DFT results

θ-alumina, (001)-plane biaxial strain: -4.5% | PBEsol | volume: 8.9 Å³/atom; vs lab value: unstrained Al2O3 (C2/m): volume = 9.37 Å³/atom (diffraction)
Ga2BiLaO6 in #164 | PBEsol | volume: 13.7 Å³/atom
Ga4P3N in #215 | GFN1-xTB (tight binding) | volume: 20.1 Å³/atom
Ti2ZrBa3O9 in #99 | PBEsol | volume: 13.4 Å³/atom
copper metasilicate in #31, at 2 GPa | LDA | volume: 10.9 Å³/atom; vs lab value: CuSiO3 (R-3) at ambient pressure: volume = 15.50 Å³/atom (diffraction)
Ni2GaAl in P4/mmm, -1% biaxial strain in the (110) plane | PBE | volume: 12.2 Å³/atom
ZrN in P63/mmc | RPBE | volume: 12.2 Å³/atom; vs lab value: ZrN (Fm-3m): volume = 11.99 Å³/atom (diffraction)
Mg in Fm-3m | r2SCAN | volume: 22.5 Å³/atom; vs lab value: Mg (P63/mmc): volume = 23.24 Å³/atom (diffraction)
Zn2TeSe in #156 | r2SCAN | volume: 25.7 Å³/atom
ilmenite lithium niobate, (0001)-plane biaxial strain: +1.2% | PET-OMat-S (machine-learned potential) | volume: 11.9 Å³/atom; vs lab value: unstrained LiNbO3 (R-3): volume = 11.26 Å³/atom (diffraction)
NbTa2P3 in #38 | PBEsol | volume: 15.5 Å³/atom
MoTiSi4 in #22, +2% strain applied along the [100] axis | PBEsol | volume: 13.7 Å³/atom
selenium in #12 | LDA | volume: 21.5 Å³/atom; vs lab value: Se (P21/c): volume = 29.25 Å³/atom (150 K, diffraction)
Cd2AsCl in P3m1 | PW91 | volume: 30.8 Å³/atom
B2 CoFe in Pm-3m, at 1.5 GPa | PBE | volume: 11.5 Å³/atom; vs lab value: CoFe (Pm-3m) at ambient pressure: volume = 11.66 Å³/atom (diffraction)
Pt2Se3Te in P3m1, -1.6% biaxial strain in the (0001) plane | vdW-DF-C09 | volume: 21.4 Å³/atom
SnZnCu2S3Se in #1, P1 site ordering, fraction of unlike pairs = 42% | PBEsol | volume: 20.2 Å³/atom
TiHfS4 in #164, -1.2% strain applied along the [0001] axis | PBE+D3(BJ) | volume: 19.6 Å³/atom
Zn4InGaO7 in P63/mmc, +2.4% biaxial strain in the (0001) plane | PBE | volume: 12.6 Å³/atom
HgZn3S4 in Pm, +2% biaxial strain in the (010) plane | PET-OMAD-S (machine-learned potential) | volume: 21.1 Å³/atom
Cr3Mo3Si2 in #155, -3% strain applied along the [0001] axis | PBE | volume: 13.0 Å³/atom
orthorhombic tridymite (silica) in #20, +1.5% strain applied along the [010] axis | Tersoff (force field) | volume: 15.7 Å³/atom; vs lab value: unstrained SiO2 (C2221): volume = 15.08 Å³/atom (diffraction)
aluminum tantalate in #166 | PET-OMat-S+D3(BJ) (machine-learned potential) | volume: 9.5 Å³/atom; vs lab value: AlTaO4 (C2/m): volume = 11.73 Å³/atom (diffraction)
TiHfCaBaO6 in #216 | RPBE | volume: 13.7 Å³/atom